Q: What does rev-vdW-DF2 give for matlockite (PbFCl) (P4/nmm)?
A: The calculated band gap is 3.42 eV.
Measurements on PbFCl (P4/nmm) find an optical gap of 4.59 eV (single crystal, transmission edge).

Q: What does HSE06@PBE give for Zn2SSe (P3m1) (+1% uniaxial strain along [0001])?
A: The calculated band gap is 2.43 eV.

Q: What does DFT-PBE give for BrIRb2 (P4/mmm, tetragonal)?
A: The calculated band gap is 3.27 eV.

Task: estimate the DFT-r2SCAN result for LiInS2 (Pna21) (+0.75% shear strain between [100] and [010]).
Answer: calculated band gap 2.65 eV
In experiments on unstrained LiInS2 (Pna21), the band gap is 3.6 eV.

Q: What does DFT-PBE give for Al2CuNiRu (I4mm, tetragonal) (cell parameters taken from RuNiAgAl2)?
A: The calculated band gap is 0.00 eV.

Task: estimate the DFT-PBE result for HfN2Ti (Pmmn, orthorhombic) (under biaxial strain of -2% in the (001) plane).
Answer: calculated band gap 0.00 eV

Q: What does HSE06@PBE give for orthorhombic silicon disulfide (under biaxial strain of +1.6% in the (001) plane)?
A: The calculated band gap is 3.78 eV.

Q: What does GW (G0W0@PBE) give for Al2GaP3 (Cc, monoclinic)?
A: The calculated band gap is 2.24 eV.

Task: estimate the rSCAN result for titanium nitride fluoride (F-43m, cubic) (cell parameters taken from HfNF).
Answer: calculated band gap 1.73 eV

Task: estimate the LAK result for tetragonal Ruddlesden-Popper Sr3Hf2O7 (I4/mmm).
Answer: calculated band gap 4.43 eV

Task: estimate the DFT-PBE result for As2Li2Mg3Te (P4/mmm, tetragonal) (cell parameters taken from Li2Mg3As2Se).
Answer: calculated band gap 0.00 eV

Q: What does PBE0@PBE give for Ge2N4Si (Cc, monoclinic) ((010)-plane biaxial strain: -4.5%, cell clamped out of plane)?
A: The calculated band gap is 5.31 eV.

Task: estimate the r²SCAN+D3(BJ) result for BiLi2Na (Fm-3m, cubic) (cell parameters taken from Li2AgBi).
Answer: calculated band gap 0.98 eV

Q: What does PBE+D3(BJ)+SOC give for β-brass (CuZn)?
A: The calculated band gap is 0.00 eV.
In experiments on it, the band gap is 0 eV (metallic, no gap).

Q: What does DFT-PBE give for Ni4SiGe3 (Pm) (-1% biaxial strain in the (001) plane)?
A: The calculated band gap is 0.00 eV.

Task: estimate the HSE06@PBE result for Hf2N2O (P-1, triclinic).
Answer: calculated band gap 3.18 eV

Task: estimate the GW (G0W0@LDA) result for ScAlN2 (P3m1) (on the lattice of GaAlN2).
Answer: calculated band gap 4.37 eV

Task: estimate the DFT-PBE result for FeNiO2 (C2/m, monoclinic) (under biaxial strain of +1% in the (100) plane).
Answer: calculated band gap 0.00 eV

Task: estimate the DFT-PBEsol result for LaAgO3 (Pm-3m) (at 10 GPa).
Answer: calculated band gap 0.00 eV

Q: What does r²SCAN+rVV10 give for MgO4Zn3 (P-4m2, tetragonal) (uniaxial strain ∥ [110]: +4.5%)?
A: The calculated band gap is 1.60 eV.
In the lab, MgO4Zn3 (alloy, P63mc) shows a band gap of 3.83 eV (film, optical absorption).

Q: What does DFT-PBE give for cubic potassium hexafluorosilicate (Fm-3m, cubic) (uniaxial strain ∥ [111]: +3%)?
A: The calculated band gap is 7.46 eV.
Experimentally, unstrained K2SiF6 (Fm-3m) has an optical gap of 9.6 eV (powder, 7.3 K, exciton peak in synchrotron VUV luminescence excitation spectrum).

Task: estimate the PBE+D4 result for MgO2Zn (P-4m2, tetragonal) (under biaxial strain of -1% in the (001) plane).
Answer: calculated band gap 1.78 eV
Experimentally, Mg0.5Zn0.5O (alloy) has a band gap of 4.5 eV (film, metastable solid solution).

Q: What does DFT-PBE give for stannite Cu2GeHgS4 (uniaxial strain ∥ [110]: +1.5%) (remark: doubtful: the gap is so narrow that the bands may be crossed or inverted)?
A: The calculated band gap is 0.04 eV.
When unstrained Cu2GeHgS4 (high-temperature orthorhombic, Pmn21) is measured, the band gap is 1.6 eV.

Q: What does DFT-PBE give for CaScSe2Te2Y (P2/m, monoclinic)?
A: The calculated band gap is 0.56 eV.

Q: What does HSE06@PBE give for Ge5N8Si (R-3m, rhombohedral) (under biaxial strain of +1.5% in the (0001) plane)?
A: The calculated band gap is 3.00 eV.

Q: What does HSE06@PBE give for lead orthosilicate (I4/mmm, tetragonal)?
A: The calculated band gap is 2.47 eV.

Task: estimate the PBE0@PBE result for GaInN2 (P3m1, trigonal) (at a pressure of 9 GPa).
Answer: calculated band gap 2.24 eV
In the lab, In0.5Ga0.5N (alloy, wurtzite, P63mc) shows a band gap of 1.75 eV (film, 295 K, optical absorption).

Task: estimate the PBE+D3(BJ) result for HfZrS3Se (P3m1) (+1.2% biaxial strain in the (0001) plane).
Answer: calculated band gap 0.57 eV

Task: estimate the PBE0 result for BiLiSe6Zr2 (Pmm2, orthorhombic).
Answer: calculated band gap 1.74 eV

Q: What does PBE+D3(BJ) give for PtS4Sn (P3m1, trigonal) (uniaxial strain ∥ [11-20]: -1.6%)?
A: The calculated band gap is 0.69 eV.

Task: estimate the DFT-PBE result for Ge2Ni3PtSi2 (P4mm, tetragonal) (under biaxial strain of -1% in the (001) plane).
Answer: calculated band gap 0.00 eV

Q: What does DFT (LDA) give for B2 NiTi (Pm-3m, cubic)?
A: The calculated band gap is 0.00 eV.
Experiment gives it a band gap of 0 eV (austenite, metallic, no gap).